DFT results

Task: estimate the HSE03 result for AlIn2B3P3Sb3 (space group #157).
Answer: theoretical VBM–CBM gap 0.89 eV

Task: estimate the HISS result for Mo8Ru (space group #139).
Answer: theoretical VBM–CBM gap 0.00 eV

Q: What does HSE06 hybrid DFT give for YbPdZn (space group Pnma)?
A: The theoretical VBM–CBM gap is 0.00 eV.

Task: estimate the HSE06 hybrid DFT result for the (110) surface of Al2GeS (space group I-42d) (7.9 Å film).
Answer: theoretical VBM–CBM gap 1.30 eV

Q: What does GGA-PBEsol give for the (001) surface of Sr2Rh3Sb4 (space group #69) (film thickness 6.6 Å)?
A: The theoretical VBM–CBM gap is 0.00 eV.

Q: What does HISS give for ScMnSi (space group #62)?
A: The theoretical VBM–CBM gap is 0.00 eV.

Q: What does HSE06 hybrid DFT give for DyAlO3 (space group Pnma)?
A: The theoretical VBM–CBM gap is 6.06 eV.

Q: What does HSE06 hybrid DFT give for the (100) surface of ZrNb2N (space group #129) (film thickness 4.9 Å)?
A: The theoretical VBM–CBM gap is 0.00 eV.

Task: estimate the HSE06 hybrid DFT result for the (110) surface of ZrAg2In (space group #225) (film thickness 7.1 Å).
Answer: theoretical VBM–CBM gap 0.00 eV

Q: What does r2SCAN meta-GGA give for the (11-20) surface of SnGe4S3Te2 (space group #160) (film thickness 8.1 Å)?
A: The theoretical VBM–CBM gap is 0.93 eV.

Q: What does WC give for the (11-20) surface of Ga3BN3P (space group #156) (film thickness 7.9 Å)?
A: The theoretical VBM–CBM gap is 1.08 eV.

Task: estimate the HISS result for the (010) surface of Ti2VSi3 (space group #38) (film thickness 5.6 Å).
Answer: theoretical VBM–CBM gap 0.00 eV

Task: estimate the MS-B86bl result for the (11-20) surface of PtPdSi4 (space group #166) (film thickness 6.1 Å).
Answer: theoretical VBM–CBM gap 0.00 eV

Q: What does WC give for the (100) surface of TaZn8 (space group #139) (film thickness 8.2 Å)?
A: The theoretical VBM–CBM gap is 0.00 eV.

Q: What does M05 give for Au4SiGeO6 (space group #1)?
A: The theoretical VBM–CBM gap is 3.00 eV.

In experiments on bulk CdCl2 (R-3m), the band gap is 6.4 eV (single crystal, near-normal-incidence reflectance).
Task: estimate the r2SCAN+D3(BJ) result for a free-standing 2D crystal of CdCl2 (space group #166) (3-layer slab).
Answer: theoretical VBM–CBM gap 4.36 eV